Computed values

formula & symmetry & system & functional & remark & result & observed \\
\hline
tetragonal Fe₅Co₃Pt₂ & P4/mmm, no. 123 & - & LDA & doubtful & density of states within about 0.2 eV of the Fermi energy 0.999 states/eV per atom; spin polarisation near the Fermi level -35.21 % & - \\
cubic CsKTeCl₆ & F4̄3m, no. 216 & +2% [110] uniaxial strain & PBE & doubtful & hole effective mass (harmonic mean over directions) 2.502 m_0 & - \\
trigonal BeCu₃O₄ & P3m1, no. 156 & - & LDA & doubtful: it includes the strain energy of another functional's geometry & E_f -1.27 eV/atom & - \\
hexagonal La₅Sn₃ & P6₃/mcm, no. 193 & - & r2SCAN & - & theoretical density 6.284 g/cc; avg. NN distance r_NN 3.306 Å; unit cell dimension a 9.519 Å; length of lattice vector c 7.076 Å; d_avg (La site to first-shell neighbours) 3.486 Å & - \\
PbCd2S2Se & P3m1 & - & MACE-MPA-0 (machine-learned potential) & - & E_f -0.52 eV/atom & - \\
rhombohedral MoCoAl₁₀ & R3̄, no. 148 & +2.4% (0001) biaxial strain & PET-OMat-S (machine-learned potential) & - & average volume per atom 15.6 Å³ per atom & - \\
trigonal Hf₃W₃Zr₂C₄ & P3m1, no. 156 & - & PBEsol & - & E_f -0.27 eV/atom & - \\
NiO & Cmc21 & - & PBEsol & - & average volume per atom 10.1 Å³ per atom & NiO (Fm-3m): volume = 9.12 Å³/atom (diffraction) \\
orthorhombic TlAlPAs & Pmn2₁, no. 31 & - & PBEsol & - & E_f -0.14 eV/atom & - \\
tetragonal KLaSn₂O₆ & I4̄2m, no. 121 & - & PBE & - & average volume per atom 13.7 Å³ per atom & - \\
eta2-AlCu & C2/m & - & PET-OMat-S (machine-learned potential) & - & average volume per atom 14.0 Å³ per atom & volume = 14.03 Å³/atom (diffraction) \\
trigonal Pt₂Au & P3̄m1, no. 164 & - & PBEsol & - & lowest Γ-point phonon frequency excluding acoustic modes (imaginary reported as negative) 62.90 1/cm & - \\
Mn2Co2N & P4/mmm & +2% biaxial strain in the (110) plane & AM05 & - & density of states within about 0.2 eV of the Fermi energy 1.194 states/eV per atom; spin polarisation near the Fermi level -22.24 %; maximum atom-resolved spin moment 2.047 μ_B & - \\
orthorhombic Ta₂CS & Amm2, no. 38 & +2.4% biaxial (001) strain at constant perpendicular cell length & PBEsol & doubtful: the average over energy may be far from the value at the Fermi level itself, and can even change the other way & density of states within about 0.4 eV of the Fermi energy 0.341 states/eV per atom & - \\
trigonal WNbSe₂Te₂ & P3m1, no. 156 & - & LDA & - & density of states within about 0.2 eV of the Fermi energy 0.566 states/eV per atom & - \\
rhombohedral ordered Ge₀.₁₂₅Si₀.₈₇₅C & R3m, no. 160 & - & r2SCAN & - & hole effective mass (harmonic mean over directions) 0.594 m_0 & - \\